BaCr2O5 in Pmmn by GGA-PBEsol => average volume per atom 13.8 Å³ per atom
Co6TiGe6 in No. 191 by r²SCAN => average volume per atom 12.6 Å³ per atom
Zn2Hg3Se5 in No. 8, ε_[100] = +1%, uniaxial by PET-MAD-S 1.6 (machine-learned potential) => average volume per atom 26.8 Å³ per atom
Sn5Pb4Si3 in P3m1, -1.5% biaxial strain in the (11-20) plane by GGA-PBEsol => average volume per atom 32.0 Å³ per atom
CdPt2Mn in No. 123 by r²SCAN => average volume per atom 15.9 Å³ per atom
zirconium(III) nitride in No. 189 by MACE-MPA-0 (machine-learned potential) => average volume per atom 13.3 Å³ per atom [experiment: ZrN (Fm-3m): volume = 11.99 Å³/atom (diffraction)]
PdSrBr6 in No. 148, ε_[1-100] = +1%, uniaxial by GGA-PBEsol => average volume per atom 29.3 Å³ per atom
D019 WCo3 in P63/mmc, -1.2% biaxial strain in the (0001) plane by EAM (force field) => average volume per atom 11.9 Å³ per atom [experiment: unstrained WCo3 (P63/mmc): volume = 11.69 Å³/atom (diffraction)]
C40 titanium disilicide, under 1.5 GPa by HSE => average volume per atom 13.8 Å³ per atom [experiment: TiSi2 (Fddd) at ambient pressure: volume = 14.14 Å³/atom (diffraction)]
L12 Mn3Ge, biaxially strained by +1.6% in the (111) plane by GGA-PBEsol => average volume per atom 11.9 Å³ per atom
TaN in P63mc by GGA-PBEsol => average volume per atom 12.8 Å³ per atom [experiment: TaN (P6/mmm): volume = 11.28 Å³/atom (diffraction)]
Pd5Zr3 in No. 123, ε_[110] = +2.25%, uniaxial by PET-OMat-S (machine-learned potential) => average volume per atom 18.0 Å³ per atom
Mn5Fe in Cm, +1.6% biaxial strain in the (100) plane by MEAM (force field) => average volume per atom 12.4 Å³ per atom
Pb4HgSe4Te in No. 107 by GFN1-xTB (tight binding) => average volume per atom 26.4 Å³ per atom
Mn2Cd2SeTe3 in No. 156 by MACE-MPA-0 (machine-learned potential) => average volume per atom 33.3 Å³ per atom
TlSiP in No. 160 by SCAN => average volume per atom 24.3 Å³ per atom
trigonal iron thiogallate, spin polarisation off by r2SCAN+rVV10 => average volume per atom 18.6 Å³ per atom [experiment: FeGa2S4 (P-3m1): volume = 19.91 Å³/atom (diffraction)]
NiCo5Fe6 in No. 71 by MACE-MPA-0 (machine-learned potential) => average volume per atom 11.7 Å³ per atom
Mn2TiTe6 in No. 12 by rev-vdW-DF2 => average volume per atom 25.9 Å³ per atom
CuPtO2 in No. 10 by SevenNet-0 (machine-learned potential) => average volume per atom 12.3 Å³ per atom
PtCoBa2N in No. 123, under 2 GPa by MACE-MPA-0 (machine-learned potential) => average volume per atom 22.4 Å³ per atom
Pt2ZnGe2 in P-3m1, at 4 GPa by PET-MAD-S 1.6 (machine-learned potential) (remark: doubtful: it relaxed to a cell whose proportions differ from the given one's by over 8%) => average volume per atom 16.4 Å³ per atom
PdTa3Si3 in No. 12 by r²SCAN => average volume per atom 15.2 Å³ per atom
ZnCd4SeTe4 in No. 8 by GGA-PBEsol => average volume per atom 31.5 Å³ per atom